DFT results

Compound  Space group  Case  experimental value  Method  V/N [A^3/atom]
galena (lead(II) sulfide)  -  at p = 1 GPa  PbS (Fm-3m) at ambient pressure: volume 25.86 Å³/atom (120 K, diffraction)  AM05  26.0
rutile titanium dioxide  -  -  volume 10.40 Å³/atom (diffraction)  Buckingham (force field)  10.1
hexagonal Ba2PtAuAs2  #187  +0.75% biaxial strain parallel to (11-20)  -  PET-MAD-S 1.6 (machine-learned potential)  27.0
HfZrO4  Pmmn  +3% uniaxial strain along [010]  -  DFT-PBEsol  11.1
trigonal ordered PbGe2.5Si2.5  #156  -1.6% biaxial strain parallel to (0001)  -  MACE-MPA-0 (machine-learned potential)  24.4
tetragonal Li2AgSn2  #141  -  -  DFT-PBEsol  20.5
monoclinic TaNbAs2O10  #6  -  -  PET-MAD-S 1.6 (machine-learned potential)  12.4
cubic Cu4Sn4AsP3  #215  -  -  DFT-PBE  21.4
monoclinic ordered Si2.5Ge0.5N4  #6  uniaxial [100] strain of -3%  -  GFN1-xTB (tight binding)  11.4
trigonal Ga6N5P  #156  -  -  DFT-PBEsol  12.6
monoclinic zirconium dioxide  #14  -  volume 11.73 Å³/atom (298 K, diffraction)  DFT-PBEsol  11.6
hexagonal NaBeSb  #194  -0.8% biaxial strain parallel to (0001)  unstrained NaBeSb (P63/mmc): volume 23.10 Å³/atom (diffraction)  SevenNet-0+D3(BJ) (machine-learned potential)  21.9
rhombohedral BiSbTe3  #166  uniaxial [1-100] strain of -1.5%  -  PBE+D3(BJ)  32.4
orthorhombic Rb2Co3S4  #69  -  -  DFT-PBEsol  21.2
rhombohedral InGa2AlS6  #146  -  -  DFT-PBEsol  18.7
tetragonal CsScNb2O7  #123  -  -  DFT-r2SCAN  15.0
rhombohedral Pb2HfSnO6  #160  -  -  PW91  14.6
SrCaTiFeO6  F-43m  -  -  DFT-PBE  11.3
trigonal Ti2ZrCN2  #156  uniaxial [1-100] strain of -1%  -  PET-OMat-S (machine-learned potential)  10.7
orthorhombic CaO3  #25  -  -  DFT-PBEsol  10.7
Au2Cu  P-3m1  +1.5% biaxial strain in the (0001) plane  -  SevenNet-l3i5 (machine-learned potential)  16.5
tetragonal ordered InP0.5As0.5  #122  uniaxial [001] strain of +1%  -  PET-MAD-S 1.6 (machine-learned potential)  27.1
tetragonal Sr2RuNbO6  #123  -1.6% biaxial strain parallel to (110)  -  DFT-PBE  12.7
trigonal NbAlN2  #164  +1.2% biaxial strain parallel to (0001)  -  DFT-r2SCAN  9.8
LiTi8O13  R-3  at 2 GPa  -  CHGNet 0.3.0 (machine-learned potential)  10.9
orthorhombic ordered TiSi0.5Ge0.5  #51  +2% biaxial strain parallel to (010)  -  SCAN  17.4
orthorhombic TaNbTi2Si4  #47  at p = 2.5 GPa  -  DFT-PBEsol  14.7
trigonal Ba2SbNbTe6  #164  at p = 3 GPa  -  DFT-PBEsol  30.8
CsCl-type cobalt monosilicide  -  +3.6% biaxial strain parallel to (111)  -  DFT-PBE  11.2
rhombohedral PtPdSi4  #166  -  -  PET-MAD-S 1.6 (machine-learned potential)  15.2
orthorhombic ordered Si0.5Ge0.5  #51  +2% biaxial strain parallel to (010)  -  Tersoff (force field)  21.9
cubic Mg3CTe  #221  +1.2% biaxial strain parallel to (001)  -  DFT-PBEsol  18.0